crystal; symmetry; case; lab value; method; remark; result
TaW; Pm-3m; -; -; GGA-PBE; -; "mean density of states in a window of roughly ±0.4 eV centred on EF 0.717 states/eV per atom; configurational energy (Cmmm ordering taken as zero) -35.56 meV atom⁻¹"
WMoSe2Te2; P-6m2; -2.4% biaxial strain in the (0001) plane; -; LDA; -; conduction-band effective mass 0.36 m0
Cd2SeTe; P3m1; -1.5% biaxial strain parallel to (11-20); -; PBE+SOC; doubtful: the gap is so narrow that the bands may be crossed or inverted; theoretical direct band gap 0.066 eV
TiTaCo6; P4/mmm; +1.5% biaxial strain in the (100) plane; -; GGA-PBEsol; -; net spin moment 0.6 μB/atom
KMgLaWO6; F-43m; -; -; PET-OMAD-S+D3(BJ) (machine-learned potential); without LO-TO splitting; highest-frequency Γ mode without LO–TO splitting 873 1/cm
MgHgZn3S5; R3m; -; -; SevenNet-l3i5+D3(BJ) (machine-learned potential); -; "Hill-averaged shear modulus GH 21.12 GPa; Hill-averaged Young's modulus 57.39 GPa; C11 95.92 GPa; C12 54.74 GPa; C13 47.57 GPa; C33 117.3 GPa"
InGa3Se4; P3m1; -; -; PBE+D3(BJ); -; direction-averaged hole mass mh (harmonic mean) 0.171 m0
VS2; -; free-standing 2D crystal, strained +3% along both in-plane axes; -; PBE+U; -; net spin moment 0.3 μB/atom
Sr2ZnN2; I4/mmm; -; volume = 19.24 Å³/atom (diffraction); PET-MAD-S 1.6 (machine-learned potential); -; volume 19 Å^3/atom
YScAl4N6; Cm; +0.75% biaxial strain in the (001) plane; -; PET-MAD-S 1.6 (machine-learned potential); -; "E(ε) − E(0) 1.034 meV atom⁻¹; average of the two in-plane principal stresses (tension taken as positive) 2.121 GPa"
MgZn2N2; P-3m1; -; -; GGA-PBE; -; "D_calc 5.396 g cm⁻³; mean nearest-neighbour distance 2.104 Å; a 3.342 Å; c 5.825 Å; average Mg-site bond length (6 nearest neighbors) 2.352 Å"
millerite (NiS); -; +1% biaxial strain parallel to (0001); -; GGA-PBEsol; -; "mean density of states in a window of roughly ±0.2 eV centred on EF 0.478 states/eV per atom; E(ε) − E(0) 1.926 meV atom⁻¹; average of the two in-plane principal stresses (tension taken as positive) 2.468 GPa"
LuPd4P2; P42/mnm; -; -; GGA-PBEsol; -; "D_calc 10.21 g cm⁻³; mean nearest-neighbour distance 2.452 Å; a 7.765 Å; c 3.573 Å; average Pd-site bond length (9 nearest neighbors) 2.698 Å"
Mg3ZnO4; Cmmm; -0.8% uniaxial strain along [010]; -; PET-OMat-S (machine-learned potential); -; frequency of the lowest Γ-point optical mode (negative values denote imaginary frequencies) 142.7 1/cm
Ti5NbC3N3; P3m1; -2% uniaxial strain along [1-100]; -; MACE-MPA-0 (machine-learned potential); -; volume 10 Å^3/atom
rock-salt HfN; Fm-3m; -; -; GGA-PBEsol; -; "mean density of states in a window of roughly ±0.4 eV centred on EF 0.286 states/eV per atom; highest Γ-point phonon frequency of the simulation cell 519.6 1/cm"
InAl2AsSb2; Cm; -; -; HSE06@PBE; -; theoretical direct band gap 1.217 eV
Ge7Si; P3m1; +2% biaxial strain parallel to (0001); -; Tersoff (force field); -; "E(ε) − E(0) 10.07 meV atom⁻¹; average of the two in-plane principal stresses (tension taken as positive) 3.502 GPa"
NiAs-type PtSn; P63/mmc; -; -; LDA+SOC; -; "DOS at the Fermi level 0.369 states/eV per atom; average vF 9.688 10⁵ m/s"
Cu2Cd3P10; R3m; uniaxial strain ε = -0.5% along [1-100]; -; GGA-PBEsol; -; theoretical direct band gap 1.026 eV
GeSi11; Cm; -2.4% biaxial strain in the (001) plane, other dimensions held; -; GGA-PBEsol; -; "E(ε) − E(0) 17.11 meV atom⁻¹; average of the two in-plane principal stresses (tension taken as positive) -5.889 GPa"
VSiC2; P63mc; -0.75% uniaxial strain along [1-100]; -; MACE-MPA-0 (machine-learned potential); -; volume 11 Å^3/atom
jadeite (NaAlSi2O6); C2/c; -; -; GGA-PBE; -; theoretical bandgap 5.2 eV
V5P4Br4; Cm; -1% biaxial strain parallel to (001); -; GGA-PBE; -; volume 19 Å^3/atom
PdNiGe2; Pmn21; +1.5% biaxial strain in the (001) plane; -; SevenNet-l3i5 (machine-learned potential); -; volume 15 Å^3/atom
Ag3CuNi2Sn2; Pm; uniaxial strain ε = -1% along [001]; -; r²SCAN; -; volume 16 Å^3/atom
ZrSiN2O; P21; -; -; GGA-PBE; -; volume 16 Å^3/atom
InBAsSb; Pmm2; -; -; GGA-PBEsol; -; largest B–ligand distance in the first coordination shell 2.066 Å
L21 MnCo2Si; -; at the lattice parameters of MnCo2Ge; unstrained MnCo2Si (full-Heusler, Fm-3m): band gap = 0 eV (metallic, no gap); GGA-PBE; -; theoretical bandgap 0.0 eV
Pb3S2Se; P-3m1; -; -; SevenNet-0 (machine-learned potential); -; frequency of the lowest Γ-point optical mode (negative values denote imaginary frequencies) 32.64 1/cm
SrPbTi2O6; I-42m; -; Pb0.5Sr0.5TiO3 (alloy): optical gap = 3.55 eV (film); GGA-PBE; -; theoretical bandgap 1.9 eV
Y3In5N8; Cmm2; -; -; PW91; doubtful: it includes the strain energy of another functional's geometry; formation enthalpy -0.6 eV atom⁻¹